intermetallic Mg₂Pd₃Zn (P4/mmm, tetragonal) | DFT-r2SCAN | a: 2.991 angstrom | lattice parameter c: 10.12 angstrom | ρ_calc: 7.949 g/cc | mean nearest-neighbour (NN) spacing: 2.683 angstrom | closest atom–atom distance: 2.633 angstrom
chalcostibite copper antimony disulfide | DFT-r2SCAN | a: 6.078 angstrom | lattice constant b: 3.791 angstrom | lattice parameter c: 14.53 angstrom; vs experiment: a = 6.021, b = 3.802, c = 14.501 Å (orthorhombic chalcostibite, powder XRD, on the paper's own axes)
WC-type NbN (P-6m2) | DFT-r2SCAN | a: 2.953 angstrom | lattice parameter c: 2.877 angstrom; vs experiment: a = 2.95 Å (WC type, Nb-rich limit of homogeneity range)
Ca₂SnO₄ (calcium orthostannate) (Pbam, orthorhombic), Be-on-Sn substitution (Be(Sn)), 1 in every 4 substituted | DFT-HSE06 | a: 5.816 angstrom | lattice constant b: 9.418 angstrom | lattice parameter c: 3.302 angstrom | average distance from the dopant site to its 6 nearest neighbors: 2.136 angstrom | volume change per atom: -0.831 %